Computed values

At the PBE+D3(BJ) level, H4MgCdO4 (C2/m) shows an E_form of -1.43 eV/atom.
At the MACE-MPA-0 (machine-learned potential) level, Se1 Te2 Zn3 (Imm2) (remark: without LO-TO splitting) shows a highest Γ-point phonon frequency of 197 cm⁻¹.
According to r2SCAN, C2 Si1 Ti1 (P6_3mc) has a computed largest Eg near the Fermi energy of 1.449 eV and a computed gap between the highest occupied and lowest unoccupied levels of 1.449 eV.
At the LDA level, Co1 Fe1 (010) (Cmmm) (10.0 Å thick layer) shows a net magnetic moment μ of 2.13 μ_B/atom.
At the PBE level, a Si_Cr⁰ center in Cr3 Si1 (Pm-3n) (32-atom supercell, Si-rich conditions) shows an E_form of 0.49 eV.
At the rVV10 level, In2 S1 Se1 (R3m) shows a GH of 15.01 GPa, a Young's modulus (Voigt–Reuss–Hill average) of 38.58 GPa, an elastic stiffness constant C11 of 65.92 GPa, an elastic stiffness constant C12 of 22.39 GPa, an elastic stiffness constant C13 of 16.41 GPa and an elastic stiffness constant C33 of 38.50 GPa.
According to HSE06@PBE, a two-dimensional crystal of CdI2-type SnSe2 (2L) has a valence band maximum below the vacuum level of 6.37 eV.
According to rev-vdW-DF2, a neutral Te vacancy in MoSeTe (P-3m1) (24-atom cell) has an average displacement of first-nearest-neighbor atoms away from the defect site of -0.059 Å and a maximum displacement of a host atom from its unrelaxed position of 0.088 Å.
According to PBE, Ni2 S1 Se1 (11-20) (P-6m2) (3.6 Å thick layer) has a DOS near EF (about ±0.2 eV) of 1.094 states/eV per atom.
At the LDA level, the (101) surface of Bi2O2Se (I4/mmm) (7.5 Å film) shows a computed minimum direct band gap of 1.748 eV.
According to PBE, the (11-20) surface of TiWN (P3m1) (4.5 Å film) has a surface energy per unit area of 2.60 J/m2.
According to PBE, La1 Rh1 Si3 (100) (I4mm) (8.6 Å thick layer) has a surface energy per unit area of 1.13 J/m2.
According to PBEsol, a Ga_Ti center in Ag2 Cd1 O4 Ti1 (P-3m1) (1 out of 4) has a substitution energy of 2.83 eV.
At the PBE level, a V_As⁰ center (next to 2 Al and 2 Ga) in Al2 As1 Ga1 Sb2 (Pm) (cell size N_atoms = 24) (remark: doubtful: the moment doesn't fit the electron count, so bands are partly filled on this k-mesh) shows a computed gap between the highest occupied and lowest unoccupied levels of 0.000 eV.
At the SevenNet-l3i5 (machine-learned potential) level, Cr1 P1 (P6_3/mmc) (remark: doubtful: it relaxed to a cell whose proportions differ from the given one's by over 8%) shows an E_form of -0.51 eV/atom. As measured, Cr1 P1 (Pnma) has a formation enthalpy of -106.7 kJ/mol (298 K).
At the PBEsol level, Ge2 Sc2 Se1 Te4 (Cm) shows a computed band gap Eg of 0.65 eV.
According to PBEsol, Ca1 O6 Pb1 Ti2 (Pmm2) has a cell parameter a of 3.758 Å, a b-axis lattice constant of 7.596 Å, a crystal density of 5.773 g/cc, a mean nearest-neighbour (NN) spacing of 1.964 Å and a mean Ti–neighbor distance (5 nearest neighbors) of 1.911 Å.
According to PBEsol, Br1 Pb1 S2 Sb1 (100) (C2/m) (13.7 Å thick layer) has a computed minimum direct band gap of 0.989 eV.
At the PBEsol level, Lu1 Nb1 O4 (I4_1/amd) shows a volume per atom of 13.9 Å³ per atom.
At the optB88-vdW level, a Nb_S⁰ center in a sheet of Nb1 S2 (cell size N_atoms = 36) shows a DOS near EF (about ±0.4 eV) of 0.601 states/eV per atom.
At the PET-OMat-S (machine-learned potential) level, Ir1 Ru1 (R-3m) shows an E_form of 0.01 eV/atom.
According to r2SCAN, Mg3 S1 Te2 (C2/m) has a directionally averaged hole effective mass (harmonic mean) of 0.352 mₑ.
According to PBEsol, a V_B⁰ center (site 3 of 3) in B2 Mo1 (P6_3/mmc) (cell size N_atoms = 48) has a DOS near EF (about ±0.4 eV) of 0.293 states/eV per atom.
At the PBE+D3(BJ) level, a two-dimensional crystal of Bi1 S3 Sb1 (Cm) (1 ML) (remark: doubtful) shows a valence band maximum below the vacuum level of 6.27 eV.
According to PBEsol, a neutral Sb vacancy in Au5Sb (R32) (24-atom cell) has an average displacement of first-nearest-neighbor atoms away from the defect site of -0.091 Å and a maximum displacement of a host atom from its unrelaxed position of 0.124 Å.
At the PBEsol level, As2 Cd2 Sr1 (10-11) (P-3m1) (10.2 Å thick layer) shows a mean nearest-neighbour (NN) spacing of 2.752 Å, a z_max − z_min of the slab's atomic positions of 7.851 Å and a minimum atomic pair distance r_min of 2.629 Å.
According to PBEsol, Al4 As1 Sb3 (P-43m) has a bulk modulus B0 of 58 GPa.
At the PBE level, a P_Te center in a sheet of Cu1 Te1 (12.5% P-doped) shows a thickness d from the bottommost to the topmost atom of 4.016 Å, a mean distance between the dopant and its 4 nearest neighbours of 2.394 Å and a relative variation of the area per atom of -5.072 %.
At the r2SCAN level, Si4 Ti1 Zr1 (010) (Pmmn) (7.2 Å thick layer) shows a DOS near EF (about ±0.2 eV) of 0.323 states/eV per atom.
According to PW91, the (11-20) surface of HfZrC2 (P-6m2) (8.3 Å film) has a computed band gap Eg of 0.00 eV.
At the HSE06@PBE level, a W_Mo⁰ center in Mo1 Se4 W1 (P-6m2) (24-atom supercell at +0.75% (0001) epitaxial strain) shows a computed largest Eg near the Fermi energy of 1.247 eV and a computed gap between the highest occupied and lowest unoccupied levels of 1.247 eV. As measured, Mo0.5W0.5Se2 (monolayer, P63/mmc) has an optical gap of 1.63 eV (monolayer, 12 K, photoluminescence).
According to PBEsol, a two-dimensional crystal of Bi2 Ge1 Te4 (R-3m) (1 ML) has a computed minimum direct band gap of 1.142 eV. As measured, bulk Bi2 Ge1 Te4 (R-3m) has a band gap of 0.18 eV.